elpasolite YLiCs2Cl6 (space group Fm-3m, #225)
functional: DFT (LDA)
calculated Eg^dir: 4.695 eV
experiment: band gap 7.5 eV (estimate from optical spectroscopy)

ordered PbHgSe1.5Te0.5 (space group P3m1, #156)
functional: r2SCAN+rVV10
calculated Eg^dir: 0.664 eV

rock-salt GaN, uniaxial strain ∥ [001]: +2%, transverse dimensions constant
functional: DFT-r2SCAN
calculated Eg^dir: 2.964 eV
experiment: unstrained GaN (hexagonal, P63mc): band gap 3.44 eV (298 K)

Zn2CaP2 (space group P-3m1, #164), biaxially strained by +3% in the (0001) plane, cell otherwise fixed
functional: DFT-PBEsol
calculated Eg^dir: 0.638 eV